According to r2SCAN, the (010) surface of CsSnF2Br in Cm (7.1 Å film) (remark: doubtful: it includes the strain energy of another functional's geometry) has a surface energy γ of 0.1 J/m2. According to PBEsol, ZnCaGe(112̄0) surface in P6₃/mmc, hexagonal (d_slab = 6.4 Å) has a near-Fermi-level density of states (DOS, window half-width ≈ 0.2 eV) of 0.627 states/eV per atom. According to PBEsol, neutral V_Sr (site 2 of 2) in AuSr₈As₅ in I4̄, tetragonal (periodic cell with 28 atoms) has a computed largest spacing between adjacent energy levels near the Fermi level of 0.714 eV and a computed HOMO-LUMO gap of 0.000 eV. According to r²SCAN+rVV10, Na_Bi (site 2 of 2) in Bi₂SrO₄ in C2/m, monoclinic (1-in-8 replacement) (remark: doubtful) has a total spin moment ms of the cell of 2 Bohr magnetons. According to r2SCAN, neutral Si_Ir in IrThSi₃ in I4mm, tetragonal (supercell size: 25 atoms, reference: pure elements) has an energy of formation of 4.4 eV. According to r²SCAN+rVV10, M-TaYO₄ has an atomic volume of 12 Å³/atom. Experimentally, TaYO4 (P2/c) has a volume of 12.21 Å³/atom (diffraction). At the HSE06 level, a neutral Ca vacancy in CaNi3Al2 in P6/mmm (36-atom cell) shows a near-Fermi-level density of states (DOS, window half-width ≈ 0.4 eV) of 0.295 states/eV per atom. At the PBEsol level, Sn₆Au₃NiPd₂(110) surface in C2/m, monoclinic (d_slab = 8.1 Å) shows a WF of 4.5 eV.